Calculated properties

compound & symmetry & system & method & remark & result & measured \\
\hline
NbWS$_{2}$Te$_{2}$ & #187 & - & rev-vdW-DF2 & - & lattice constant a 3.414 Å; lattice constant c 13.03 Å; density 7.524 g/cm³; mean distance to the nearest neighbour 2.614 Å; shortest distance from W to its first shell of neighbours 2.727 Å; longest distance from W to its first shell of neighbours 2.727 Å & - \\
NiFe$_{2}$ & #225 & - & SevenNet-0 (machine-learned potential) & - & longitudinal speed of sound in a polycrystal 4.622 km/s; transverse speed of sound in a polycrystal 1.731 km/s; elastic Debye temperature 246.8 K & NiFe2 (alloy, Fm-3m): Debye temperature = 372.7 K (from elastic constants, from ultrasonic elastic constants at 298 K) \\
RhCo & #123 & - & PBEsol & - & volume 12.0 Å³/atom & - \\
rutile-type SiO$_{2}$ & - & at 4 GPa & PBE+D3(BJ) & - & theoretical band gap 5.55 eV & SiO2 (P42/mnm) at ambient pressure: optical gap = 8.75 eV (single crystal, 290 K, optical absorption threshold) \\
InGaAsSb & #25 & - & r²SCAN & - & volume 28.7 Å³/atom & - \\
TaVCN & #160 & on the lattice of TaNbCN & PBEsol & - & theoretical band gap 0.00 eV & - \\
MgCo$_{6}$Si$_{4}$Ge$_{2}$ & #156 & +1% biaxial strain in the (0001) plane & optB86b-vdW & - & density of states within about 0.4 eV of the Fermi level 0.493 states/eV per atom & - \\
Sc$_{2}$GaP$_{3}$ & #187 & - & optB88-vdW & - & volume 19.0 Å³/atom & - \\
HfTaCN & R3m & - & PET-MAD-S 1.6 (machine-learned potential) & - & volume 11.5 Å³/atom & - \\
Ge2BiGaTe5 & P3m1 & +3% uniaxial strain along [1-100], other dimensions held & r2SCAN+rVV10 & - & uniaxial stress, positive in tension 1.059 GPa & - \\
Pr$_{2}$MnPt$_{4}$In$_{3}$ & #11 & - & PBE & - & formation energy -0.68 eV/atom & - \\
KCo$_{2}$In$_{9}$ & #191 & at 0.5 GPa & PBE & - & density of states within about 0.4 eV of the Fermi level 0.365 states/eV per atom & - \\
LaAgW$_{2}$O$_{8}$ & #12 & -2% biaxial strain in the (001) plane & PBEsol & - & energy relative to the unstrained cell 4.237 meV/atom; mean in-plane stress, positive in tension -2.302 GPa & - \\
HfN & #194 & - & PBE & doubtful & mean Fermi velocity 4.991 10⁵ m/s & - \\
VFeI$_{6}$ & - & 2D slab & RPBE & - & work function 5.56 eV & - \\
BaHgF$_{4}$ & #166 & - & PBE & - & volume 18.0 Å³/atom & - \\
beta-tin Si & - & - & LDA & - & density of states within about 0.2 eV of the Fermi level 0.352 states/eV per atom; mean Fermi velocity 12.68 10⁵ m/s; energy relative to the Cmcm structure 114.7 meV/atom & - \\
Ge$_{4}$S$_{2}$SeTe & #6 & +3% biaxial strain in the (001) plane, other dimensions held & rev-vdW-DF2 & - & mean electron effective mass 0.26 m_e & - \\
HfCoNiSi$_{2}$ & #119 & -2.4% biaxial strain in the (001) plane & r²SCAN & - & strain normal to the (001) plane 2.242 % & - \\
w-BN & - & -2.4% uniaxial strain along [11-20], other dimensions held & LDA & - & theoretical smallest direct gap 8.056 eV & BN (hexagonal (h-BN), P63/mmc): smallest direct gap = 6.45 eV (film, doped, 300 K, photocurrent excitation spectroscopy) \\
LaFe4P12 & Im-3 & +1% biaxial strain in the (001) plane & vdW-DF2 & doubtful & density of states within about 0.4 eV of the Fermi level 0.300 states/eV per atom & - \\
Y$_{4}$InN$_{5}$ & #71 & - & LDA & - & hole mass (harmonic mean over directions) 0.487 m_e & - \\
B2 PdAl & Pm-3m & - & r²SCAN & - & density 7.789 g/cm³; mean distance to the nearest neighbour 2.643 Å; lattice constant a 3.052 Å; mean distance from the Al site to its 8 nearest neighbours 2.643 Å & density = 7.812 g/cm³ (cubic, phase stable above 1128 K, X-ray), a = 3.053 Å (B2, high-temperature phase, 560-700 C) \\
Al$_{5}$InN$_{4}$As$_{2}$ & #8 & +2.4% uniaxial strain along [001] & PBEsol & - & longest distance from In to its first shell of neighbours 2.143 Å; mean transverse strain -1.695 % & - \\
TiRu$_{3}$O$_{8}$ & #71 & +1.6% biaxial strain in the (001) plane & PBE+D2 & - & density of states within about 0.4 eV of the Fermi level 0.699 states/eV per atom & - \\
Ga$_{4}$PAs$_{3}$ & #7 & +2% biaxial strain in the (010) plane & PBE0 & - & theoretical band gap 2.02 eV & Ga4PAs3 (alloy, F-43m): band gap = 1.72 eV (film, photoluminescence) \\
GeSiO4 & P2 & - & AM05 & doubtful & hole mass (harmonic mean over directions) 4.870 m_e & - \\
Al$_{2}$BP$_{3}$ & #20 & C2 order & PBEsol & - & density 2.564 g/cm³; mean distance to the nearest neighbour 2.122 Å; lattice constant a 5.231 Å; lattice constant b 15.24 Å; lattice constant c 5.124 Å & - \\
TiO2-II & Pbcn & -0.5% biaxial strain in the (010) plane & Buckingham (force field) & - & volume 10.0 Å³/atom & unstrained TiO2 (P42/mnm): volume = 10.39 Å³/atom (300 K, diffraction) \\
Zr$_{2}$SiN$_{3}$ & #164 & - & rev-vdW-DF2 & - & formation energy -1.25 eV/atom & - \\
HfVSi2 & Pmmm & - & r²SCAN & - & volume 15.0 Å³/atom & - \\
ZnGeCl$_{6}$ & #148 & - & r2SCAN+D3(BJ) & doubtful: it includes the strain energy of another functional's geometry & formation energy -1.02 eV/atom & - \\